Calculated properties

Formula; Symmetry; Case; Functional; Computed E_gap [eV]; measured
Ge2 Hf1 O6 Si1; P4/mmm; -; r²SCAN; 1.39; -
As2 Mg3; Pn-3m; +2.4% (001) biaxial strain, out-of-plane dimension fixed; PBE0; 1.81; unstrained As2 Mg3 (cubic, Ia-3): band gap = 2.6 eV
Cd1 Mn1 Se2; R-3m; +1.2% equibiaxial strain in (0001); GGA-PBEsol; 0.00; -
Li3Ga; Fm-3m; +0.5% uniaxial strain along [111]; GGA-PBE; 0.00; -
Mo1 O6 W1; P4/nmm; -; HSE06@PBE; 1.79; -
Be2 Cl1 N2 Y1; P-6m2; -0.8% equibiaxial strain in (0001); HSE06@PBE; 2.20; -
Ga6 N8 Si1 Zn1; P-42m; sheared by +1.2% between the [110] and [001] axes; GGA-PBEsol; 1.68; -
Ag1 Mg1 Ni1 Y2; Cmmm; +3% equibiaxial strain in (100); BLYP; 0.00; -
Bi2 Ge1 S1 Te3; -; nanosheet; HSE; 0.64; -
B1 Sb1; -; nanosheet; HSE06@PBE; 0.55; -
Ga2AlN3; P3m1; P3m1 order with 33% unlike pairs; GGA-PBEsol; 2.41; Ga2AlN3 (alloy, P63mc): band gap = 4.09 eV (film, photoluminescence peak)
Ba3Fe2O5Se; P4/mmm; on the lattice of Ba3Fe2O5Te; GGA-PBEsol; 0.00; -